DFT results

hexagonal NbMoS$_4$ (niobium molybdenum sulfide) (space group P$\bar{6}$m2, no. 187), +1% biaxial strain in the (0001) plane
functional: PBE+D3(BJ)
remark: without LO-TO splitting
ω$_{max}$(Γ): 439 cm⁻¹

Ba2SbI (space group P4/mmm), +0.8% biaxial strain in the (001) plane
functional: PET-OMAD-S (machine-learned potential)
lowest Γ-point phonon frequency excluding acoustic modes (imaginary reported as negative): 30.54 cm⁻¹

Li2MnV3O8 (space group R3m), at 8 GPa
functional: mBJ
magnetization M: 0.57 μB/atom

orthorhombic K$_2$TaVO$_6$ (potassium tantalum vanadium oxide) (space group Amm2, no. 38), -2.25% biaxial strain in the (001) plane
functional: HSE06
calculated energy band gap: 3.46 eV

tetragonal Mn-Co-Pt compound MnCo$_6$Pt (space group P4/mmm, no. 123), -2% uniaxial strain along [110]
functional: PBEsol
remark: doubtful
calculated energy band gap: 0.00 eV

rhombohedral InGaS$_3$ (indium gallium sulfide) (space group R3c, no. 161), +3% shear strain between [11-20] and [1-100]
functional: PBE
mean nearest-neighbour distance: 2.425 Å
shortest Ga nearest-neighbour distance: 2.375 Å
longest Ga–neighbour distance in the first coordination sphere: 2.732 Å

hexagonal Na$_5$AgTe$_3$ (sodium silver telluride) (space group P$\bar{6}$2m, no. 189)
functional: RPBE
remark: doubtful: it includes the strain energy of another functional's geometry
E$_f$: -0.68 eV atom⁻¹

tetragonal Au$_2$WS$_4$ (gold tungsten sulfide) (space group P$\bar{4}$2m, no. 111), -3% uniaxial strain along [110]
functional: GW (G₀W₀@PBEsol)
calculated energy band gap: 1.18 eV

trigonal Hf$_3$Zr$_3$Al$_6$C$_{10}$ (hafnium zirconium aluminum carbide) (space group P$\bar{3}$m1, no. 164)
functional: PET-OMAD-S (machine-learned potential)
remark: without LO-TO splitting
ω$_{max}$(Γ): 802 cm⁻¹

wurtzite indium phosphide (space group P6$_3$mc, no. 186), +2.25% shear strain between [11-20] and [1-100]
functional: PBE
lowest Γ-point phonon frequency excluding acoustic modes (imaginary reported as negative): 52.97 cm⁻¹

tetragonal Cs$_2$Ag$_2$TiSe$_4$ (cesium silver titanium selenide) (space group P4$_2$/mcm, no. 132), on the lattice of Cs2Ag2TiS4
functional: PBEsol
mean nearest-neighbour distance: 2.692 Å
average of the 3 shortest interatomic distances from the Se site: 2.517 Å

lead selenide (PbSe), ultrathin sheet, -1.2% biaxial strain in its plane
functional: PBEsol
IP: 4.27 eV

cubic palladium antimonide (PdSb) (space group Fm$\bar{3}$m, no. 225)
functional: PBE
E$_f$: -0.24 eV atom⁻¹

tetragonal LaAlSi (lanthanum aluminum silicide) (space group I4$_1$md, no. 109)
functional: PBEsol+D3(BJ)
remark: without LO-TO splitting
ω$_{max}$(Γ): 445 cm⁻¹
experiment: highest zone-centre phonon 422 cm⁻¹ (body-centered tetragonal, LaPtGe-type, single crystal, 300 K, polarized Raman spectroscopy)

rhombohedral Ag-Cu-Co-Bi compound AgCu$_3$Co$_2$Bi$_2$ (space group R3m, no. 160), on the lattice of AgCu3Co2Sn2
functional: PBEsol
density of states N(E) averaged over approximately E$_F$ ± 0.2 eV: 0.756 states/eV per atom
DOS spin polarization near E$_F$: -27.68 %
maximum site-projected spin moment: 0.689 Bohr magnetons

orthorhombic ZrNb$_2$N$_3$ (zirconium niobium nitride) (space group Immm, no. 71), +2% biaxial strain in the (001) plane
functional: PET-MAD-S 1.6 (machine-learned potential)
E(ε) − E(0): 9.598 meV/atom
average in-plane stress (σ$_{xx}$ + σ$_{yy}$)/2 (tensile > 0): 6.602 GPa

Cu2ZnSnO4 (space group P-3m1)
functional: LDA
E$_f$: -1.08 eV atom⁻¹

tetragonal Fe-Ag compound FeAg (space group P4/mmm, no. 123), on the lattice of FePt
functional: MACE-MPA-0 (machine-learned potential)
C$_{44}$: 110.4 GPa

orthorhombic cesium strontium bromide (CsSrBr$_3$) (space group Pnma, no. 62), +2% biaxial strain in the (001) plane
functional: PBE0@PBE
calculated smallest direct gap: 6.345 eV

orthorhombic yttrium niobate (YNbO$_4$) (space group Cmmm, no. 65)
functional: MACE-MPA-0 (machine-learned potential)
remark: without LO-TO splitting
ω$_{max}$(Γ): 742 cm⁻¹
experiment: YNbO4 (M fergusonite (monoclinic), C2/c): highest zone-centre phonon 832 cm⁻¹ (Raman-active modes only, Raman spectroscopy)

cubic boron phosphide
functional: r2SCAN
mean atomic volume: 11.6 A^3/atom
experiment: volume 11.68 Å³/atom (diffraction)

rhombohedral CaSnO$_2$ (calcium tin oxide) (space group R3m, no. 160)
functional: r2SCAN
mean atomic volume: 16.8 A^3/atom

orthorhombic Ge$_2$Si (space group Cmcm, no. 63)
functional: GFN1-xTB (tight binding)
bulk modulus B$_0$: 74 GPa

tetragonal Mn-Cu-Zn-Al compound Mn$_3$Cu$_3$ZnAl$_5$ (space group P4mm, no. 99), +0.8% uniaxial strain along [100]
functional: PET-OMat-S (machine-learned potential)
E(ε) − E(0): 0.349 meV/atom
σ$_{uniaxial}$ (tensile > 0): 1.058 GPa

trigonal lithium hexafluoromanganate(IV) (Li$_2$MnF$_6$) (space group P$\bar{3}$m1, no. 164), +2% biaxial strain in the (0001) plane, other dimensions held
functional: PBEsol
magnetization M: 0.33 μB/atom

cubic Ni$_{21}$C$_6$Sb$_2$ (space group Fm$\bar{3}$m, no. 225)
functional: PBE
mean atomic volume: 9.9 A^3/atom

hexagonal Rh$_3$MnB$_2$C$_2$ (space group P$\bar{6}$m2, no. 187), +2.4% uniaxial strain along [0001]
functional: LDA
mean atomic volume: 9.3 A^3/atom

1T-platinum diselenide, +1% biaxial strain in the (0001) plane
functional: LDA
lowest Γ-point phonon frequency excluding acoustic modes (imaginary reported as negative): 167.1 cm⁻¹

monoclinic Ti$_2$NiS$_2$Se$_2$ (space group Cm, no. 8), -2% uniaxial strain along [100]
functional: PET-OMat-S (machine-learned potential)
E(ε) − E(0): 2.478 meV/atom
σ$_{uniaxial}$ (tensile > 0): -2.259 GPa

Ni6GaSn (space group P-6m2), +3.6% biaxial strain in the (0001) plane
functional: LDA
remark: doubtful
density of states N(E) averaged over approximately E$_F$ ± 0.2 eV: 0.668 states/eV per atom

orthorhombic titanium dioxide (TiO$_2$) (space group Pnma, no. 62), +3% biaxial strain in the (010) plane
functional: Buckingham (force field)
remark: doubtful: it relaxed to a cell whose proportions differ from the given one's by over 8%
E(ε) − E(0): 20.83 meV/atom
average in-plane stress (σ$_{xx}$ + σ$_{yy}$)/2 (tensile > 0): 6.049 GPa

delafossite CuInO2 (space group R-3m), +0.5% biaxial strain in the (10-10) plane
functional: PET-OMat-S (machine-learned potential)
mean atomic volume: 14.3 A^3/atom
experiment: unstrained CuInO2 (R-3m): volume 13.60 Å³/atom (diffraction)